Crystal  Symmetry  Method  Shear modulus G [GPa]  Young's modulus [GPa]  Negative ratio of transverse to axial strain  Theoretical density [g/cm^3]  Modulus of hydrostatic compression [GPa]  AU  lab value
NiZrC  #189  r2SCAN meta-GGA  93.0  246  0.33  7.84  236  0.38  -
TaInO4  #65  r2SCAN meta-GGA  86.3  226  0.31  8.06  188  2.7  TaInO4 (P2/c): bulk modulus = 179 GPa (powder, X-ray diffraction under pressure)
SnTiCa2Si2O10  #2  r2SCAN meta-GGA  67.2  172  0.28  4.05  119  1.6  -
AuPtMg2La  #107  r2SCAN meta-GGA  22.8  62.5  0.37  8.75  80.3  0.16  -
ZnCo2Cr  #123  r2SCAN meta-GGA  78.6  199  0.27  8.32  142  3.5  -
Mo4W  #12  r2SCAN meta-GGA  133  345  0.30  12  282  0.18  -
Ti5Ga3  I4/mcm  r2SCAN meta-GGA  74.5  186  0.25  5.75  123  0.20  -
PdZn7  Fm-3m  r2SCAN meta-GGA  38.8  104  0.35  8.42  113  1.5  -
CuPd6Ta  #123  r2SCAN meta-GGA  69.9  188  0.34  12.5  197  1.5  -
Sc5SiTe4  I4/m  r2SCAN meta-GGA  38.2  95.6  0.25  5.14  63.7  0.50  -
ZrTl3F7  #160  r2SCAN meta-GGA  9.6  26.2  0.36  6.69  31.5  2.6  -
AlCrSi  #43  r2SCAN meta-GGA  115  281  0.22  4.66  165  0.33  -
Al3Cu2NiZr3  #189  r2SCAN meta-GGA  78.1  197  0.26  6.13  137  0.66  -
BaSrMgF6  P-31c  r2SCAN meta-GGA  20.5  54.5  0.33  3.81  47.4  1.8  -
AuLaOTe  #67  r2SCAN meta-GGA  31.1  81.5  0.31  8.58  71.1  0.79  -
SrAg4Ge2  Cmmm  r2SCAN meta-GGA  29.7  78.6  0.32  7.74  72.7  0.76  -